DFT results

| Formula | Symmetry | Functional | Calculated Eg [eV] | measured |
|---|---|---|---|---|
| Nb2O3F3 | P2 | HSE06 | 0.8 | - |
| CuPt2TiO7 | P-1 | r2SCAN+U | 1.2 | - |
| ordered Mg0.75Cd0.25Sb2 | C222 | HSE06 | 1.2 | - |
| 1T-titanium ditelluride | - | optB88-vdW | 0.0 | band gap 0 eV (metallic, no gap) |
| VTcN4H4 | Pbcm | an optimally tuned hybrid with spin-orbit coupling | 1.7 | - |
| Nb5B4N2 | Immm | r2SCAN | 0.0 | - |
| BeGe4O9 | P63 | HSE06 | 4.0 | - |
| Ta16B15 | Cmcm | r2SCAN | 0.0 | - |
| CuScS2 | P3m1 | HSE06 | 1.9 | band gap 2.05 eV (powder, diffuse reflection spectroscopy) |
| YBiGaSbO7 | Ima2 | HSE06 | 4.2 | - |
| La4Ga6O15 | Ima2 | HSE06 | 4.7 | - |
| ScHf2N3 | I4/mmm | r2SCAN | 0.0 | - |